Ti₂ZnPb in P4/mmm
functional: PET-MAD-S 1.6 (machine-learned potential)
bulk modulus B: 99 GPa

rock salt tin selenide in Fm3̄m
functional: WC
atomic volume: 26.3 Å3/atom
experiment: volume 27.27 Å³/atom (diffraction)

Au2CuSbSe4 in I-42m, at 0.5 GPa
functional: DFT-r2SCAN
remark: without LO-TO splitting
maximum zone-center phonon frequency (no LO-TO splitting): 188 1/cm

In₃GaS₄Te₂ in Cm
functional: DFT-r2SCAN
heat of formation: -0.59 eV atom⁻¹

Cs2MoO2S2 in C2/c, -2.4% biaxial strain in the (001) plane
functional: DFT-r2SCAN
atomic volume: 28.2 Å3/atom

ordered In₀.₂Ga₀.₈P in I4̄m2
functional: PET-OMat-S+D3(BJ) (machine-learned potential)
bulk modulus B: 77 GPa

Ag2GeSeTe in P21/m
functional: DFT-PBEsol
G_H: 15.84 GPa
E_Hill: 42.40 GPa
polycrystalline Poisson's ratio ν (Hill average): 0.339
longitudinal acoustic velocity (polycrystalline average): 3.011 km s⁻¹
aggregate shear-wave velocity V_S: 1.487 km s⁻¹
Θ_D (elastic): 174.9 K

HfAu₄Si in Cmmm
functional: DFT-HSE06
heat of formation: -0.17 eV atom⁻¹

AlB₃As₄ in R3m
functional: GFN1-xTB (tight binding)
atomic volume: 15.0 Å3/atom

ordered Cd₀.₂₅Hg₀.₇₅S in I4̄2m
functional: DFT-HSE06
calculated minimum direct band gap: 0.816 eV

Al₅P₂AsSb₂ in I4̄m2
functional: DFT (LDA)
heat of formation: -0.38 eV atom⁻¹

KAgSe in P4/nmm, sheared by +5.4% between the [001] and [110] axes
functional: DFT-PBEsol
remark: without LO-TO splitting
maximum zone-center phonon frequency (no LO-TO splitting): 152 1/cm